Computed values

yttria (Y2O3) (space group R-3c)
functional: PBE
calculated bandgap energy: 4.5 eV
expt.: Y2O3 (cubic, Ia-3): band gap 5.6 eV

hcp titanium, (11-20) facet, 7.3 Å thin film
functional: LDA
calculated bandgap energy: 0.0 eV
expt.: bulk Ti (P63/mmc): band gap 0 eV (a metal, no gap)

CsCl-type TaW, (110) facet, 6.9 Å thin film
functional: PBE
calculated bandgap energy: 0.0 eV

La2TaAsO8 (space group Cm)
functional: PBE0@PBE
calculated bandgap energy: 4.7 eV

SnGeSb2Te5 (space group Cm), (010) facet, 12.2 Å thin film
functional: HSE06
calculated bandgap energy: 0.9 eV

MgSnN2 (space group P3m1), (11-20) surface, 3.5 Å film
functional: PBE
calculated bandgap energy: 1.2 eV
expt.: bulk MgSnN2 (alloy, Fm-3m): band gap 2.3 eV

germanium (Ge)
functional: HSEsol
calculated bandgap energy: 0.3 eV

ordered ZnS0.6Se0.4 (space group R3m)
functional: LDA
calculated bandgap energy: 1.6 eV

Ti2TaNi3Ge3 (space group Amm2)
functional: PBE
calculated bandgap energy: 0.0 eV

TaTi3Si4 (space group Pmmm)
functional: PBE
calculated bandgap energy: 0.0 eV

ordered InAs0.25P0.75 (space group P-43m)
functional: r2SCANh
calculated bandgap energy: 1.1 eV

TaAsP (space group C2/m), (100) surface, 12.1 Å film
functional: PBE
calculated bandgap energy: 0.0 eV

WMoS3O, 2D sheet
functional: revPBE
calculated bandgap energy: 1.3 eV

GaAlO3 (space group R3m)
functional: rev-vdW-DF2
calculated bandgap energy: 1.9 eV
expt.: GaAlO3 (alloy, R-3c): band gap 6.45 eV (film, XPS energy-loss onset)

beta-HgS (space group F-43m), (110) surface, 12.5 Å film
functional: HSE03
calculated bandgap energy: 1.0 eV
expt.: HgS (F-43m): optical gap 0.54 eV (film, absorption edge from transmission and reflection)

Si3Ge (space group P-4m2)
functional: PW91
calculated bandgap energy: 0.4 eV

zinc silicon nitride (ZnSiN2) (space group P3m1), (11-20) facet, 7.7 Å thin film
functional: PBE0@PBE
calculated bandgap energy: 3.2 eV

diamond cubic Si (space group Fd-3m), (111) surface, 12.6 Å film, hydrogen-capped
functional: HSE06
calculated bandgap energy: 1.6 eV
expt.: bulk Si (Fd-3m): band gap 1.1 eV (bulk)

corundum-type In2O3 (space group R-3c), (0001) surface, 9.7 Å film
functional: PBEsol+D3(BJ)
calculated bandgap energy: 1.4 eV
expt.: bulk In2O3 (corundum (α), R-3c): optical gap 3.7 eV

Hg3AsSe4I (space group P63mc)
functional: HSE06@PBE
calculated bandgap energy: 1.9 eV
expt.: band gap 2.13 eV (optical absorption)

RhTaO4 (space group I41md)
functional: PBE
calculated bandgap energy: 1.0 eV

tungstenite (tungsten disulfide) (space group P63/mmc)
functional: LDA
calculated bandgap energy: 0.9 eV
expt.: band gap 1.4 eV (indirect, bulk)

TiSi (space group Cmmm), (100) surface, 10.9 Å film
functional: BLYP
calculated bandgap energy: 0.0 eV
expt.: bulk TiSi (Pnma): band gap 0 eV (metallic, no gap)

molybdenum (Mo), (001) facet, 7.9 Å thin film
functional: PBE
calculated bandgap energy: 0.0 eV
expt.: bulk Mo (Im-3m): band gap 0 eV (a metal, no gap)